[Stillinger-Weber (force field)] ordered Cd0.75Hg0.25S (Amm2), (010) plane strained biaxially by -0.75%: cell volume per atom = 27.0 Å³ per atom
[Hartree-Fock+SOC] TaP (tantalum monophosphide) (I41md): cell volume per atom = 16.4 Å³ per atom
[rev-vdW-DF2] AsS (arsenic(II) sulfide) (Fm-3m), external pressure of 4.5 GPa: cell volume per atom = 18.2 Å³ per atom [experiment: AsS (P21/c) at ambient pressure: volume = 25.03 Å³/atom (293 K, diffraction)]
[r²SCAN] NiWAs2 (P63/mmc): cell volume per atom = 15.2 Å³ per atom
[PBEsol] Sc3HfN4 (Cmmm): cell volume per atom = 11.2 Å³ per atom
[r²SCAN] SrIr2O6 (P-31m), uniaxial [0001] strain of +0.75%: cell volume per atom = 14.2 Å³ per atom
[MACE-MPA-0 (machine-learned potential)] Sn2Si4C3Ge3 (Pmm2), (010) plane strained biaxially by +1%: cell volume per atom = 17.9 Å³ per atom
[PBEsol] CoPd2 (C2/m), NSP calculation: cell volume per atom = 13.2 Å³ per atom
[SevenNet-0 (machine-learned potential)] K2ZnSnSe4 (I-42m): cell volume per atom = 28.9 Å³ per atom
[MACE-MPA-0 (machine-learned potential)] HfMnGaC (P-6m2): cell volume per atom = 13.6 Å³ per atom
[r²SCAN] Zr3Ni4Sb2As2 (I-42m): cell volume per atom = 18.8 Å³ per atom
[SCAN+rVV10] GeSSe (P63mc): cell volume per atom = 21.4 Å³ per atom